DFT results

crystal  symmetry  case  theory  result  experiment
C5 Cr4  I4/m, tetragonal  -  MACE-MPA-0 (machine-learned potential)  minimum optical phonon frequency ω_min at the Γ point (imaginary modes negative) 53.72 1/cm  -
K2 O6 Ru1 Ta1  Fm-3m, cubic  -  PBEsol+DMFT  largest long-lived d-shell local moment in the paramagnetic state 2.227 μ_B; max. instantaneous d moment 2.575 μ_B  -
Al3 B1 Ga1 P5  R3m, rhombohedral  +2% biaxial strain in the (0001) plane  DFT-r2SCAN  a-axis lattice constant 3.825 angstrom; cell parameter along the c axis 45.83 angstrom; D_calc 2.714 g/cm^3; average nearest-neighbour interatomic distance 2.267 angstrom; minimum first-shell distance around P 1.954 angstrom; maximum first-shell bond length around phosphorus 2.371 angstrom  -
AlB2-type TaB₂  -  -  DFT-r2SCAN  atomic volume 9 Å^3/atom  volume 8.90 Å³/atom (diffraction)
Bi1 K1 S1 Se1  R3m, rhombohedral  -  GW (G0W0@r2SCAN)  theoretical Eg (direct) 2.507 eV  -
Ca2 Rh1  I4/mmm, tetragonal  -  SCAN  mean density of states in a window of roughly ±0.2 eV centred on EF 0.506 states/eV per atom; average Fermi velocity 6.164 10⁵ m/s  -
GeSiO4  P21/c  -  DFT-r2SCAN  heat of formation -2.3 eV atom⁻¹  -
HfNbP2  R3m  -  DFT-r2SCAN  theoretical band gap 0.0 eV  -
Br1 Cl5 Rb2 Te1  Cm, monoclinic  -  DFT-r2SCAN  D_calc 3.251 g/cm^3; average nearest-neighbour interatomic distance 2.781 angstrom; a-axis lattice constant 10.35 angstrom; lattice parameter b 10.52 angstrom; cell parameter along the c axis 7.345 angstrom; ∠(a, c) of the conventional cell 134.7 degrees  -
Au4 Bi1 Ca4 Sb3  P-43m, cubic  -  SevenNet-0 (machine-learned potential)  atomic volume 27 Å^3/atom  -
ceria (CeO₂)  -  +0.75% uniaxial strain along [001]  DFT-HSE06  theoretical Eg (direct) 3.626 eV  unstrained CeO2 (cubic fluorite, Fm-3m): smallest direct gap 3.27 eV (powder, UV-vis absorption)
C54 TiSi₂  -  +0.8% biaxial strain in the (100) plane  PET-OMat-S (machine-learned potential)  atomic volume 14 Å^3/atom  unstrained TiSi2 (Fddd): volume 14.14 Å³/atom (diffraction)